Simulation summary

DFT (r2SCAN) predicts that CN2Nb2Ta [P-6m2, hexagonal] has a softest optical mode frequency at q = 0 (negative if unstable) of 130.2 cm^-1.
PET-OMAD-S (machine-learned potential) predicts that Al5MoTaTi [P4/mmm, tetragonal] has a C44 of 87.20 GPa and a Poisson's ratio (Hill) of 0.277.
HSE06@PBE gives α-B [R-3m] (at 10 GPa) a theoretical bandgap of 1.64 eV. When B (phase not stated) at ambient pressure is measured, the band gap is 1.55 eV (298 K).
DFT (PBE) predicts that hexagonal trilithium antimonide has an electron effective mass of 0.28 m_0.
HSE06@PBE predicts that K2Te [Fm-3m] (at 3 GPa) has a theoretical min. direct gap of 3.489 eV.
SevenNet-0 (machine-learned potential) predicts that RuO2 [P42/mnm] has a volume of 10.8 Å^3/atom. Experiment gives RuO2 (P42/mnm) a volume of 10.45 Å³/atom (diffraction).
DFT (PBEsol) gives antifluorite dilithium selenide (pressure: 8 GPa) (remark: without LO-TO splitting) a top zone-centre optical mode of 433 cm^-1.
PBEsol0 predicts that rock-salt barium monotelluride [Fm-3m, cubic] has a theoretical min. direct gap of 3.291 eV.